DFT results

Calculations on BiDy₂N [No. 129] with DFT (r2SCAN) yield an energy of formation of -1.52 eV/atom. With DFT (r2SCAN), we obtain for V₄Tl₁₂As₂O₂₁ [No. 162] an energy of formation of -1.64 eV/atom. With r2SCAN+rVV10, we obtain for Ba₃AsBr₃ [No. 10] an energy of formation of -2.14 eV/atom. With r2SCAN+rVV10, we obtain for Li2MgH4 [I4/mmm] an energy of formation of -0.36 eV/atom. Calculations on TlAu₄Sr [No. 216] with DFT (r2SCAN) yield an energy of formation of -0.41 eV/atom. Calculations on Na2Ni3S4 [Fmmm] with DFT (r2SCAN) yield an energy of formation of -0.74 eV/atom. With DFT (r2SCAN), we obtain for VNbB₄ [No. 191] an energy of formation of -0.75 eV/atom. Calculations on ScTlCs₂Cl₆ [No. 225] with DFT (r2SCAN) yield an energy of formation of -2.19 eV/atom. With DFT (r2SCAN), we obtain for NbCsTeBr₄ [No. 44] an energy of formation of -1.21 eV/atom. With DFT (r2SCAN), we obtain for Pt₂Mg₇C [No. 139] an energy of formation of -0.25 eV/atom. Calculations on LuPtP [P-6m2] with DFT (r2SCAN) yield an energy of formation of -1.42 eV/atom. With r2SCAN+rVV10, we obtain for Hf₂SeBr₅ [No. 38] an energy of formation of -1.50 eV/atom. With r2SCAN+rVV10, we obtain for BaNa₂Rb₂P₂ [No. 166] an energy of formation of -0.60 eV/atom. With DFT (r2SCAN), we obtain for AlCu₄₂Ni₈Pa₁₄ [No. 174] an energy of formation of -0.12 eV/atom. With DFT (r2SCAN), we obtain for RbTlO(CO3) [Pm] an energy of formation of -1.37 eV/atom. Calculations on Th3Hf(CN2)2N4 [C2] with DFT (r2SCAN) yield an energy of formation of -1.35 eV/atom. With DFT (r2SCAN), we obtain for Cu₃Ca₂NaSb₃ [No. 182] an energy of formation of -0.61 eV/atom. With DFT (PBEsol), we obtain for InCu₃S₄ [No. 115] an energy of formation of -0.35 eV/atom. Calculations on CuI₇ [No. 1] with r2SCAN+rVV10 yield an energy of formation of -0.04 eV/atom. With r2SCAN+rVV10, we obtain for CaMoTeO6 [P-421m] an energy of formation of -2.17 eV/atom. With r2SCAN+rVV10, we obtain for TlOH [No. 4] an energy of formation of -0.89 eV/atom. Experiment gives TlOH (phase not stated) a formation enthalpy of -238.9 kJ/mol, or -0.8253 eV/atom (298 K). Calculations on TiH [No. 225] with DFT (PBEsol) yield an energy of formation of -0.41 eV/atom. Calculations on Ta2WMo [Fm-3m] with DFT (PBEsol) yield an energy of formation of -0.14 eV/atom. With DFT (r2SCAN), we obtain for ZnPt₂Ni [No. 123] an energy of formation of -0.36 eV/atom. Calculations on scheelite-type LuPO₄ with DFT (r2SCAN) yield an energy of formation of -3.18 eV/atom. When LuPO4 (I41/amd) is measured, the formation enthalpy is -1956 kJ/mol (powder, 298.15 K, oxide-melt solution calorimetry). With r2SCAN+rVV10, we obtain for InAl3Sb4 [I-42m] an energy of formation of -0.23 eV/atom. With DFT (r2SCAN), we obtain for Rh3CuH2 [R-3m] an energy of formation of 0.06 eV/atom. With r2SCAN+rVV10, we obtain for MgBr₂ [No. 227] an energy of formation of -1.71 eV/atom. Measurements on MgBr2 (hexagonal, P-3m1) find a formation enthalpy of -524.3 kJ/mol (298 K). With DFT (r2SCAN), we obtain for Cs₃PO₄ [No. 62] (nonmagnetic calculation) an energy of formation of -2.35 eV/atom. Experiment gives Cs3PO4 (Pnma) a formation enthalpy of -1909 kJ/mol, or -2.473 eV/atom (298 K). Calculations on InPdMgLi [No. 216] with DFT (r2SCAN) yield an energy of formation of -0.41 eV/atom. Calculations on CuKCl₂ [No. 121] with DFT (r2SCAN) yield an energy of formation of -1.40 eV/atom. Calculations on InIr₂Sc [No. 225] with DFT (r2SCAN) yield an energy of formation of -0.73 eV/atom.